Calculated properties

| crystal | symmetry | case | theory | remark | highest-frequency Γ mode without LO–TO splitting [cm⁻¹] | observed |
|---|---|---|---|---|---|---|
| intermetallic SrAg<sub>2</sub>Y | No. 225 | - | PET-OMat-S (machine-learned potential) | without LO-TO splitting | 136 | - |
| intermetallic AgCu<sub>2</sub>Sn | No. 119 | - | DFT-PBEsol | without LO-TO splitting | 183 | - |
| BaInGa3 | I-4m2 | +3% biaxial strain in the (001) plane | DFT-PBEsol | without LO-TO splitting | 199 | - |
| CdSiS<sub>3</sub> | No. 148 | with the lattice vectors of ZnSiS<sub>3</sub> | PET-OMat-S+D3(BJ) (machine-learned potential) | without LO-TO splitting | 487 | - |
| Sn<sub>2</sub>Pt<sub>2</sub>S<sub>7</sub>Te | No. 8 | under +3.6% shear between [001] and [010] | DFT-r2SCAN | without LO-TO splitting | 337 | - |
| magnesium calcium telluride MgCaTe<sub>2</sub> | No. 123 | - | PBEsol+D3 | without LO-TO splitting | 207 | - |
| MgAg2SnSe4 | I-42m | +1% biaxial strain in the (100) plane, other dimensions held | DFT-HSE06 | without LO-TO splitting | 271 | - |
| hafnium platinum sulfide HfPt<sub>3</sub>S<sub>8</sub> | No. 164 | ε<sub>biax</sub> = -3% in the (0001) plane | rVV10 | without LO-TO splitting | 336 | - |
| Cu2GaAlO4 | P-6m2 | - | DFT-PBEsol | without LO-TO splitting | 819 | - |
| calcium gold silicide Ca<sub>2</sub>Au<sub>3</sub>Si | No. 166 | - | MACE-MPA-0 (machine-learned potential) | without LO-TO splitting | 198 | - |
| RaGaO<sub>6</sub>I | No. 149 | - | DFT-r2SCAN | without LO-TO splitting | 706 | - |
| intermetallic Au<sub>5</sub>AgAl | No. 123 | - | PET-OMAD-S (machine-learned potential) | without LO-TO splitting | 319 | - |
| wurtzite ZnTe | - | (11-20) plane strained biaxially by +3%, remaining dimensions unchanged | DFT-PBEsol | without LO-TO splitting | 168 | unstrained ZnTe (zinc blende, F-43m): highest zone-centre phonon 177 cm⁻¹ (single crystal, 300 K, off-resonance Raman) |
| CrNi | P4/mmm | - | PET-OMat-S (machine-learned potential) | without LO-TO splitting | 279 | - |
| Zn<sub>4</sub>PbGeO<sub>8</sub> | No. 216 | - | PET-MAD-S 1.6 (machine-learned potential) | without LO-TO splitting | 712 | - |
| zinc mercury telluride ZnHgTe<sub>2</sub> | No. 156 | - | DFT-PBEsol | without LO-TO splitting | 183 | - |
| intermetallic Sc<sub>3</sub>TiIn<sub>4</sub> | No. 139 | - | DFT-r2SCAN | without LO-TO splitting | 250 | - |
| WC-type RuB | - | - | optB88-vdW | without LO-TO splitting | 519 | - |
| gadolinium tin carbide GdSnC | No. 129 | with the lattice vectors of GdSnO | DFT-HSE06 | without LO-TO splitting | 449 | - |
| intermetallic Zr<sub>3</sub>Sn | No. 194 | - | CHGNet 0.3.0 (machine-learned potential) | without LO-TO splitting | 134 | - |
| C40 TiSi2 | P6222 | - | DFT-HSE06 | without LO-TO splitting | 398 | - |
| calcium lanthanum tantalum oxide Ca<sub>2</sub>LaTaO<sub>6</sub> | No. 148 | - | B3LYP | without LO-TO splitting | 755 | - |
| LaSeCl | Pmmn | - | SevenNet-l3i5+D3(BJ) (machine-learned potential) | doubtful: it relaxed to a cell whose proportions differ from the given one's by over 8%; without LO-TO splitting | 200 | - |
| intermetallic WRu<sub>3</sub>Al<sub>2</sub> | No. 123 | ε<sub>biax</sub> = +2% in the (100) plane | optB88-vdW | without LO-TO splitting | 322 | - |